crystal, space group, system, method, remark, result, experiment
C18H14O2Se2, No. 2, under 1 GPa pressure, r2SCAN+D3(BJ), -, calculated band gap 0.64 eV, -
AlMnSb2O8, No. 65, -, r2SCAN meta-GGA, -, volume 10.7 Å³ per atom, -
ZrRuMnAl, No. 216, -, r2SCAN meta-GGA, -, density of states within about 0.2 eV of the Fermi level 0.789 states/eV per atom; mean Fermi velocity 2.805 10⁵ m/s; spin polarisation near the Fermi level -34.99 %; largest spin moment on one atom 3.396 μB, -
Rb3AgH4, No. 44, -, r2SCAN meta-GGA, -, electron effective mass 0.81 electron masses, -
Ni9GeSb2, No. 123, "-3% strain along [001], no Poisson relaxation", DFT-LDA, -, density of states within about 0.4 eV of the Fermi level 0.655 states/eV per atom, -
InGa3Al2N6, No. 21, -, DFT-LDA, doubtful: it includes the strain energy of another functional's geometry, formation energy -0.91 eV per atom, -
open-framework elemental silicon (Si24), -, +3.38% [010]/[100] shear strain, N12, -, calculated smallest direct gap 0.603 eV, "unstrained Si (Cmcm): smallest direct gap = 1.39 eV (powder, optical absorption edge)"
C10H6As4S4, No. 69, -, r2SCAN+D3(BJ)-ATM, -, volume 16.7 Å³ per atom, -
La2SbS, No. 74, -, MACE-MPA-0 (machine-learned potential), -, bulk modulus 61 GPa, -
C23H11F5Te2S2, No. 2, -, rVV10, -, electron effective mass 2.36 electron masses, -
CsTlF2, No. 38, -, TASK, doubtful, electron effective mass 0.59 electron masses, -
TaNbInC, No. 164, -, PBEsol+DMFT, -, calculated band gap 0.00 eV, -
PMCA AZTS, No. 111, "P-42m chemical order, 67% hetero-pairs", r2SCAN meta-GGA, -, density 4.792 g/cm³; mean distance to the nearest neighbour 2.409 Å, "Ag2ZnSnS4 (pirquitasite, I-4): density = 4.822 g/cm³ (X-ray density, natural mineral)"
C2H6Cl5TaTe, Cmc21, at 4 GPa, MACE-MPA-0+D3(BJ) (machine-learned potential), -, volume 15.0 Å³ per atom, "C2H6Cl5TaTe (Cmc21) at ambient pressure: volume = 17.25 Å³/atom (100 K, diffraction)"
Ti3Co2Cu, P-3m1, -, EAM (force field), -, lowest optical phonon at the zone centre (negative if imaginary) 113.8 cm⁻¹, -
TiV3Mn8, No. 115, -, PET-OMat-S (machine-learned potential), -, volume 12.0 Å³ per atom, -
W2S2SeTe, P3m1, -, r2SCAN+D3(BJ), -, lattice constant a 3.286 Å; lattice constant c 12.95 Å; density 8.752 g/cm³; mean distance to the nearest neighbour 2.486 Å; shortest distance from Te to its first shell of neighbours 2.703 Å; longest distance from Te to its first shell of neighbours 2.703 Å, -
Sn3CGe2, No. 115, +0.75% [001] uniaxial strain, TASK, -, density of states within about 0.4 eV of the Fermi level 0.091 states/eV per atom, -
HgZn4Se2Te3, No. 160, -, r2SCAN meta-GGA, -, volume 27.4 Å³ per atom, -
Nb2Rh2AlSb, No. 122, -, PET-OMAD-S (machine-learned potential), -, volume 18.4 Å³ per atom, -
BaSn2O5, No. 12, -, PET-OMat-S (machine-learned potential), -, volume 15.6 Å³ per atom, -
MgZn5Se2Te4, P3m1, -, DFT (PBEsol), -, electron effective mass 0.11 electron masses, -
Ca2Ir3As4, No. 99, -1.5% [001] uniaxial strain, DFT-LDA, -, density of states within about 0.2 eV of the Fermi level 0.406 states/eV per atom, -
Mn2Rh3Ge, No. 194, -, DFT-LDA, not the ground state, density of states within about 0.4 eV of the Fermi level 0.787 states/eV per atom; spin polarisation near the Fermi level 8.87 %; largest spin moment on one atom 3.757 μB, -
Ti4Co2LiIn4, P2/m, -, r2SCAN meta-GGA, -, volume 17.6 Å³ per atom, -
Mg2Hg4Se5S, P1, -, r2SCAN meta-GGA, -, electron effective mass 0.06 electron masses, -
Cs2NaCoC6N6, No. 225, -, DD-r2SCANH, -, calculated smallest direct gap 9.936 eV, -
IrPb, No. 63, -, DFT (PBEsol), -, reflectance at 589 nm 56.53 %; refractive index at 589 nm 2.639; extinction coefficient at 589 nm 3.322; refractive index at 193 nm 1.207; extinction coefficient at 193 nm 2.150, -
ordered ZrSe2.5S0.5, No. 6, -, GFN1-xTB (tight binding), doubtful: the gap is so narrow that the bands may be inverted, hole mass (harmonic mean over directions) 1.147 m_e, -
Ta2CuCo3Ni2, No. 65, -, DFT (PBEsol), -, lowest optical phonon at the zone centre (negative if imaginary) 119.0 cm⁻¹, -
CoNi7Si2, No. 139, -, DFT (PBEsol), not the ground state, largest spin moment on one atom 1.793 μB, -
BaHOI, No. 186, -, DFT (PBEsol), -, calculated band gap 3.84 eV, -